DFT results

Crystal, Symmetry, System, Method, Result, measured
MgIrP, P-6m2, -, TM, average DOS within approximately ±0.2 eV of the Fermi level 0.480 states/eV per atom, -
chalcopyrite ZnSiP2, I-42d, "+1.5% biaxial strain in the (001) plane, other dimensions held", DD-RSH-CAM, computed minimum direct band gap 1.921 eV, "unstrained ZnSiP2 (chalcopyrite, I-42d): smallest direct gap 2.98 eV (A transition, pseudodirect material)"
indium aluminum antimonide (InAl3Sb4), I4/mmm, -, DFT-r2SCAN, computed bandgap energy 0.00 eV, -
calcium indium phosphide (CaIn2P2), R-3m, -, PET-OMAD-S (machine-learned potential), mean atomic volume 24.2 Å³/atom, "CaIn2P2 (P63/mmc): volume 24.39 Å³/atom (90 K, diffraction)"